First-principles data

Q: What does GGA-PBEsol give for cubic ordered Ta₀.₅Nb₀.₅W in No. 225?
A: The bulk modulus is 259 GPa.

Task: estimate the HISS result for orthorhombic Ir₂Co₃PtAl₂ in No. 47 ((001)-plane biaxial strain: +1%, cell clamped out of plane).
Answer: DOS near EF (about ±0.2 eV) 0.229 states/eV per atom, degree of spin polarisation around EF -22.27 % and largest atomic spin magnetic moment 2.199 Bohr magnetons

Task: estimate the HSE result for Nb3Si5C6Ge2 in P3m1.
Answer: DOS near EF (about ±0.4 eV) 0.239 states/eV per atom

Q: What does GGA-PBEsol give for orthorhombic PtPdNi₃ in No. 44?
A: The V/N is 12.3 Å^3/atom.

Q: What does HSE give for Cu9In4 in P-43m (at 10 GPa)?
A: The DOS near EF (about ±0.4 eV) is 0.138 states/eV per atom.

Q: What does r²SCAN give for tetragonal Ag₃Ni in No. 123?
A: The V/N is 15.5 Å^3/atom.

Q: What does PET-OMat-S (machine-learned potential) give for monoclinic Pd₃Ni₃Ge₂Si₂ in No. 8?
A: The enthalpy of formation is -0.35 eV atom⁻¹.

Q: What does GGA-PBEsol give for hexagonal Fe₃As in No. 194?
A: The V/N is 11.5 Å^3/atom.

Task: estimate the WC result for triclinic Ge₄Zn₂O₄Br₃Cl in No. 1 (at 8 gigapascals).
Answer: calculated energy band gap 1.75 eV

Task: estimate the GGA-PBEsol result for tetragonal Cs₂Lu₂Bi₂S in No. 139 (+2.4% [100] uniaxial strain, lateral dimensions fixed).
Answer: DOS near EF (about ±0.2 eV) 0.294 states/eV per atom, strain energy 5.191 meV atom⁻¹ and axial stress under uniaxial loading (tensile positive) 1.933 GPa

Q: What does SCAN give for monoclinic Mo₅Cr in No. 12?
A: The DOS near EF (about ±0.2 eV) is 0.564 states/eV per atom.

Q: What does HSE give for tetragonal PbSiAs₂ in No. 122?
A: The calculated energy band gap is 0.28 eV.

Q: What does r2SCAN+rVV10 give for rhombohedral trinickel tetrasulfide in No. 166?
A: The DOS near EF (about ±0.2 eV) is 0.368 states/eV per atom.

Q: What does GGA-PBEsol give for tetragonal CrCo₄Ga₃ in No. 123?
A: The unit-cell edge length a is 2.841 Å, the unit-cell parameter c is 11.29 Å, the ρ is 9.059 g/cm3, the mean nearest-neighbour distance is 2.446 Å, the shortest Cr–X distance (X in the first shell) is 2.419 Å and the maximum distance from Cr to its first-shell neighbors is 2.419 Å.

Q: What does MACE-MPA-0 (machine-learned potential) give for tetragonal LiZn₂SbSe₄ in No. 121?
A: The stiffness matrix element C11 is 47.48 GPa, the stiffness matrix element C12 is 31.06 GPa, the stiffness matrix element C13 is 30.34 GPa, the stiffness matrix element C33 is 52.75 GPa and the stiffness matrix element C44 is -5.51 GPa.

Q: What does optPBE-vdW give for CuMn2NbO6 in R3?
A: The calculated energy band gap is 0.67 eV.

Experimentally, Mn3B4 (Immm) at ambient pressure has a volume of 8.24 Å³/atom (diffraction).
Task: estimate the r²SCAN result for Mn3B4 in Immm (at 8 GPa).
Answer: V/N 7.9 Å^3/atom

Q: What does HSE06+D3 give for triclinic C₅H₄N₂O₃Te₂ in No. 2 (remark: doubtful)?
A: The hole effective mass (harmonic mean over directions) is 2.641 m_0.

Task: estimate the rVV10 result for C14H10Br4FeS9 in P-1 (at 2 GPa).
Answer: largest atomic spin magnetic moment 3.614 Bohr magnetons

Task: estimate the r²SCAN result for orthorhombic Cu₂GaMnSe₄ in No. 39 (remark: not the ground state; doubtful: it includes the strain energy of another functional's geometry).
Answer: energy relative to the ordered I4̄2m structure 5.098 meV atom⁻¹

Task: estimate the GGA-PBEsol result for tetragonal Al₄NbC₅ in No. 87.
Answer: enthalpy of formation 0.28 eV atom⁻¹

Task: estimate the PET-OMat-S (machine-learned potential) result for Ti2Co2Pd2GaAl in P-4m2.
Answer: lowest zone-centre optic mode frequency (negative when imaginary) 85.20 cm^-1

Q: What does HSE give for BaAl2Ti2O8 in P-3?
A: The calculated smallest valence-to-conduction band gap at the same k-point is 6.553 eV and the hole effective mass (harmonic mean over directions) is 3.755 m_0.

Q: What does HSE give for orthorhombic Ag₄Cl₂IBr in No. 39?
A: The energy relative to the ordered I4̄ structure is 1.127 meV atom⁻¹.

Task: estimate the r2SCAN+rVV10 result for hexagonal iron disilicide in No. 191.
Answer: total magnetic moment per atom 0.94 μ_B/atom

Task: estimate the HSE result for tetragonal V₂NbCu₃ in No. 123 (lattice fixed to that of V₂NbIr₃).
Answer: bulk modulus 130 GPa

When unstrained GaAs (phase not stated) is measured, the band gap is 1.4 eV (direct, absorption edge).
Q: What does TPSSh give for wurtzite gallium arsenide in No. 186 (+5.4% [0001]/[11̄00] shear strain)?
A: The calculated energy band gap is 1.05 eV.

Experiment gives Fe3Ge (Ni3Sn type, P63/mmc) a saturation moment per atom of 1.43 μB.
Q: What does GGA-PBEsol give for D019 Fe₃Ge (all spins aligned parallel)?
A: The total magnetic moment per atom is 1.53 μ_B/atom.

Q: What does r²SCAN give for trigonal Nb₂TiSiC₄ in No. 156?
A: The DOS near EF (about ±0.2 eV) is 0.453 states/eV per atom, the Voigt–Reuss–Hill shear modulus is 60.66 GPa, the modulus of elasticity (Hill average) is 164.7 GPa, the stiffness matrix element C11 is 297.4 GPa, the stiffness matrix element C12 is 127.0 GPa and the stiffness matrix element C13 is 166.8 GPa.

Measurements on Ca2MgSi2O7 (P-421m) find a C44 of 30 GPa (295 K, piezoelectric resonance).
Task: estimate the SevenNet-0 (machine-learned potential) result for akermanite dicalcium magnesium disilicate.
Answer: stiffness matrix element C44 20.34 GPa, VRH Poisson's ratio 0.335, polycrystalline longitudinal sound velocity 6.603 km s⁻¹, S-wave velocity of the polycrystalline material 3.291 km s⁻¹ and elastic Debye temperature θD 465.6 K

Q: What does HSE give for monoclinic Na₂CuF₄ in No. 14 ((010) in-plane biaxial strain of -1.2%)?
A: The calculated energy band gap is 4.87 eV.

Task: estimate the GGA-PBEsol result for MgZnO2 in P3m1 (-1.5% uniaxial strain along [11-20]).
Answer: strain energy 1.060 meV atom⁻¹ and axial stress under uniaxial loading (tensile positive) -1.839 GPa